{"formula": "GaBiO2Te", "sg": "I4mm, no. 107", "case": "on the lattice of ScBiO2Te", "xc": "DFT-PBE", "mean nearest-neighbor separation [Å]": 2.408}
{"formula": "Ti6GaSb", "sg": "P-6m2, no. 187", "xc": "PET-OMat-S (machine-learned potential)", "cell volume per atom [Å^3/atom]": 17.1}
{"formula": "Cs4V2S5", "sg": "Cm", "case": "-0.8% biaxial strain in the (010) plane", "xc": "PET-OMat-S (machine-learned potential)", "cell volume per atom [Å^3/atom]": 43.1}
{"formula": "L12 Fe3Ga", "sg": "Pm-3m, no. 221", "case": "+0.75% biaxial strain in the (001) plane", "xc": "DFT-PBE", "density of states within about 0.2 eV of the Fermi energy [states/eV per atom]": 0.491, "average electron speed at the Fermi level [10⁵ m/s]": 2.719, "electron spin polarization in an energy window around EF [%]": -17.00, "maximum atom-resolved spin moment [Bohr magnetons]": 2.372, "lab value": "unstrained Fe3Ga (Fm-3m): ordered moment 1.7 μB (for Fe)"}